vdW-DF2 run on HgGeF6 in R-3 finished: mean atomic volume = 14.3 Å^3/atom
HSE06 run on SrCaSc4O8 in F-43m, (110) biaxial strain, ε = +1.5% finished: mean atomic volume = 13.9 Å^3/atom
r²SCAN run on ScPt2In in Fm-3m finished: mean atomic volume = 17.5 Å^3/atom
r²SCAN+D3(BJ)-ATM run on Na2PdO2 in Cmc2_1 finished: mean atomic volume = 12.7 Å^3/atom
HSE06 run on Ca6Mg3AgAu2 in Cmmm finished: mean atomic volume = 28.1 Å^3/atom
HSE06 run on alpha-silver gallate in R-3m, uniaxial strain ∥ [11-20]: -1% finished: mean atomic volume = 12.0 Å^3/atom [measured: unstrained AgGaO2 (Pna21): volume = 13.59 Å³/atom (293 K, diffraction)]
rVV10 run on WNbS2Se2 in P-6m2 finished: mean atomic volume = 20.7 Å^3/atom
PBEsol run on LaCuAl2Ga in I4mm, (001) biaxial strain, ε = -1.5% finished: mean atomic volume = 18.6 Å^3/atom